Simulation summary

* Fe6Co5Ni [Pmmm]: DFT-PBEsol lattice constant a 2.798 Å, b-axis lattice constant 5.610 Å, length of lattice vector c 8.398 Å
* NaAgO [F-43m]: DFT-PBE lattice constant a 5.705 Å, volumetric mass density 5.252 g/cm3, average distance from each atom to its closest neighbor 2.471 Å, shortest interatomic contact 2.471 Å
* NbTiN2 [P-3m1]: DFT-PBEsol lattice constant a 2.910 Å, length of lattice vector c 5.526 Å, volumetric mass density 6.916 g/cm3, average distance from each atom to its closest neighbor 2.153 Å, shortest interatomic contact 2.131 Å
* WVS3Se [P3m1], substitutional Sb impurity at the vanadium site (Sb(V)), 1 out of 4: PBE+D3(BJ) lattice constant a 3.228 Å, length of lattice vector c 12.19 Å, average distance from the impurity site to the 6 nearest atoms 2.622 Å, change in cell volume per atom 3.897 %
* YAlO3 [R32], N substituting for O (next to 2 Al and 2 Y), 2.38% N: DFT-r2SCAN lattice constant a 5.353 Å, length of lattice vector c 13.79 Å, average distance from the impurity site to the 4 nearest atoms 2.099 Å, change in cell volume per atom 0.335 %
* ReNCl4 [I4], substitutional C impurity at the N site (C(N)), 1 out of 4: r²SCAN+rVV10 lattice constant a 8.171 Å, length of lattice vector c 4.015 Å, avg. dopant–NN distance 1.768 Å, change in cell volume per atom -0.352 %
* Mg6CdZnO8 [P4/mmm]: DFT-PBE lattice constant a 4.364 Å, length of lattice vector c 8.680 Å
* ZrTiSe4, 2D slab: DFT-PBE lattice constant a 3.673 Å, b-axis lattice constant 6.364 Å, thickness t measured between outermost atomic centres 3.183 Å
* Sr2HfO4 [Pbam]: DFT-PBE lattice constant a 6.090 Å, b-axis lattice constant 10.36 Å, length of lattice vector c 3.379 Å, volumetric mass density 6.509 g/cm3, average distance from each atom to its closest neighbor 2.228 Å, shortest interatomic contact 2.078 Å
* HfZr2N3 [Cm]: DFT-r2SCAN lattice constant a 12.23 Å, b-axis lattice constant 3.172 Å, length of lattice vector c 7.754 Å
* Bi2Sb2SeTe5 [Cm]: PBE+D3(BJ) lattice constant a 7.434 Å, b-axis lattice constant 4.292 Å, length of lattice vector c 19.95 Å
* Pt3S2Se4 [C2/m]: PBE+D3(BJ) lattice constant a 11.51 Å, b-axis lattice constant 3.705 Å, length of lattice vector c 8.017 Å, volumetric mass density 9.389 g/cm3, average distance from each atom to its closest neighbor 2.465 Å, cell angle beta (conventional cell) 92.80 deg
* Ta3AlC2 [P63/mmc], W substituting for Ta (6-fold site), 1 in 24: DFT-PBEsol lattice constant a 3.075 Å, length of lattice vector c 19.11 Å, average distance from the impurity site to the 6 nearest atoms 2.185 Å, change in cell volume per atom -0.232 %
* Sn3S5Se [Cm], As substituting for S (site 5 of 5), 20% As: PBE+D3(BJ) lattice constant a 12.67 Å, b-axis lattice constant 3.711 Å, length of lattice vector c 8.629 Å, average distance from the impurity site to the 3 nearest atoms 2.761 Å, change in cell volume per atom -3.386 %
* SnPtS3Se [Pm]: PBE+D3(BJ) lattice constant a 5.353 Å, b-axis lattice constant 3.683 Å, length of lattice vector c 6.327 Å, volumetric mass density 6.509 g/cm3, average distance from each atom to its closest neighbor 2.446 Å, cell angle beta (conventional cell) 90.03 deg
* Cd5S3Se2 [R3m], Sb substituting for Se (site 1 of 2), 16.7% Sb: DFT-PBEsol lattice constant a 4.191 Å, length of lattice vector c 52.17 Å, average distance from the impurity site to the 4 nearest atoms 2.729 Å, change in cell volume per atom 1.220 %
* SrZn2As2 [P-3m1]: DFT-PBE lattice constant a 4.256 Å, length of lattice vector c 7.312 Å, volumetric mass density 5.330 g/cm3, average distance from each atom to its closest neighbor 2.682 Å, shortest interatomic contact 2.563 Å [experiment: a = 4.223, c = 7.268 Å (powder X-ray diffraction)]
* In4GaPAs4 [Imm2]: DFT-PBEsol lattice constant a 4.208 Å, b-axis lattice constant 4.220 Å, length of lattice vector c 29.84 Å, volumetric mass density 5.388 g/cm3, average distance from each atom to its closest neighbor 2.565 Å, shortest interatomic contact 2.441 Å
* ScInO3 [R3c]: DFT-PBEsol lattice constant a 5.402 Å, length of lattice vector c 14.42 Å
* RuNi [P4/mmm]: DFT-r2SCAN lattice constant a 2.577 Å, length of lattice vector c 3.638 Å, volumetric mass density 10.98 g/cm3, average distance from each atom to its closest neighbor 2.575 Å, shortest interatomic contact 2.575 Å
* TaWSSe3 [P3m1], Sb substituting for Ta, 1 in 4: PBE+D3(BJ) lattice constant a 3.348 Å, length of lattice vector c 12.65 Å, average distance from the impurity site to the 6 nearest atoms 2.739 Å, change in cell volume per atom 2.555 %
* HgZnSTe [R3m]: DFT-r2SCAN lattice constant a 4.269 Å, length of lattice vector c 20.70 Å
* PtPd2NiGe4 [Pm]: DFT-PBE lattice constant a 5.692 Å, b-axis lattice constant 3.631 Å, length of lattice vector c 6.180 Å, cell angle beta (conventional cell) 90.03 deg
* VFeCoGe [F-43m], substitutional Cr impurity at the vanadium site (Cr(V)), 1 out of 8: DFT-PBE lattice constant a 5.741 Å, average distance from the impurity site to the 8 nearest atoms 2.507 Å, change in cell volume per atom -0.252 %